Task: estimate the DFT (PBEsol) result for BeTe (space group F-43m).
Answer: mean lattice thermal conductivity at 300 K 86.21 W/(m K) and mean lattice thermal conductivity at 300 K with a single isotope of each element 178.2 W/(m K)

Q: What does PET-OMat-S (machine-learned potential) give for vanadium iron antimonide (VFeSb) (space group F-43m)?
A: The mean lattice thermal conductivity at 300 K is 19.18 W/(m K) and the mean lattice thermal conductivity at 300 K with a single isotope of each element is 19.32 W/(m K).
Measurements on it find a thermal conductivity of 13 W/(m K) (300 K).

Task: estimate the PET-MAD-S 1.6 (machine-learned potential) result for spinel MgRh$_2$O$_4$.
Answer: mean lattice thermal conductivity at 300 K 52.44 W/(m K) and mean lattice thermal conductivity at 300 K with a single isotope of each element 52.74 W/(m K)

Q: What does PET-MAD-S 1.6 (machine-learned potential) give for fluorite-type SrCl2 (space group Fm-3m) (+0.5% biaxial strain in the (110) plane)?
A: The mean lattice thermal conductivity at 300 K is 2.455 W/(m K) and the mean lattice thermal conductivity at 300 K with a single isotope of each element is 2.470 W/(m K).
When unstrained SrCl2 (Fm-3m) is measured, the thermal conductivity is 2.3 W/(m K) (300 K).

Q: What does PET-MAD-S 1.6 (machine-learned potential) give for Ruddlesden-Popper Sr2TiO4 (space group I4/mmm) (-1.5% uniaxial strain along [001])?
A: The mean lattice thermal conductivity at 300 K is 5.822 W/(m K), the lattice thermal conductivity across the c axis at 300 K is 6.485 W/(m K), the lattice thermal conductivity along the c axis at 300 K is 4.496 W/(m K) and the mean lattice thermal conductivity at 300 K with a single isotope of each element is 5.840 W/(m K).
In experiments on Sr2TiO4 (I4/mmm), the thermal conductivity is 2.9 W/(m K) (film, 200 nm, along c, 295 K, time-domain thermoreflectance).

Task: estimate the PET-MAD-S 1.6 (machine-learned potential) result for spinel cadmium thioindate.
Answer: mean lattice thermal conductivity at 300 K 4.418 W/(m K) and mean lattice thermal conductivity at 300 K with a single isotope of each element 4.436 W/(m K)

Q: What does PET-OMat-S (machine-learned potential) give for cubic indium monophosphide (space group F-43m) (-1% (111) biaxial strain)?
A: The mean lattice thermal conductivity at 300 K is 64.81 W/(m K), the lattice thermal conductivity across the c axis at 300 K is 63.73 W/(m K), the lattice thermal conductivity along the c axis at 300 K is 66.96 W/(m K) and the mean lattice thermal conductivity at 300 K with a single isotope of each element is 65.45 W/(m K).
When InP (zincblende, F-43m) is measured, the thermal conductivity is 0.67 W/(cm K) (300 K, n-type, 7e15 to 2e17 cm-3, macrocrystalline). When unstrained InP (F-43m) is measured, the thermal conductivity is 68 W/(m K) (300 K, handbook value). When unstrained InP (cubic, F-43m) is measured, the thermal conductivity is 68 W/(m K) (300 K).

Task: estimate the PET-OMat-S (machine-learned potential) result for wurtzite cadmium monosulfide (space group P6$_3$mc).
Answer: mean lattice thermal conductivity at 300 K 14.89 W/(m K), lattice thermal conductivity across the c axis at 300 K 14.51 W/(m K), lattice thermal conductivity along the c axis at 300 K 15.66 W/(m K) and mean lattice thermal conductivity at 300 K with a single isotope of each element 15.60 W/(m K)
When it is measured, the thermal conductivity is 16 W/(m K) (300 K), the thermal conductivity is 14 W/(m K) (greenockite, in the basal plane) and the thermal conductivity is 20 W/(m K) (along c, 300 K).

Q: What does PET-OMat-S (machine-learned potential) give for zinc-blende gallium monophosphide (space group F-43m)?
A: The mean lattice thermal conductivity at 300 K is 94.81 W/(m K) and the mean lattice thermal conductivity at 300 K with a single isotope of each element is 104.3 W/(m K).
Measurements on GaP (F-43m) find a thermal conductivity of 110 W/(m K) (300 K).

Q: What does PET-OMAD-S (machine-learned potential) give for gallium scandium nitride (GaScN$_2$) (space group R3m)?
A: The mean lattice thermal conductivity at 300 K is 58.21 W/(m K), the lattice thermal conductivity across the c axis at 300 K is 66.64 W/(m K), the lattice thermal conductivity along the c axis at 300 K is 41.35 W/(m K) and the mean lattice thermal conductivity at 300 K with a single isotope of each element is 60.43 W/(m K).

Q: What does PET-OMAD-S (machine-learned potential) give for normal spinel magnesium aluminium oxide (3 GPa)?
A: The mean lattice thermal conductivity at 300 K is 33.52 W/(m K) and the mean lattice thermal conductivity at 300 K with a single isotope of each element is 33.97 W/(m K).
In the lab, MgAl2O4 (spinel, Fd-3m) at ambient pressure shows a thermal conductivity of 14.6 W/(m K) (300 K).

Task: estimate the PET-MAD-S 1.6+D3(BJ) (machine-learned potential) result for calcite-type magnesium carbonate (-0.5% (0001) biaxial strain).
Answer: mean lattice thermal conductivity at 300 K 18.78 W/(m K), lattice thermal conductivity across the c axis at 300 K 18.57 W/(m K), lattice thermal conductivity along the c axis at 300 K 19.21 W/(m K) and mean lattice thermal conductivity at 300 K with a single isotope of each element 19.22 W/(m K)
Experimentally, unstrained MgCO3 (R-3c) has a thermal conductivity of 7.32 W/(m K) (polycrystal, 99% dense, 308 K, steady state). Experimentally, unstrained MgCO3 (magnesite, R-3c) has a thermal conductivity of 5.83 W/(m K) (polycrystal, 298 K) and a thermal conductivity of 5.83 W/(m K).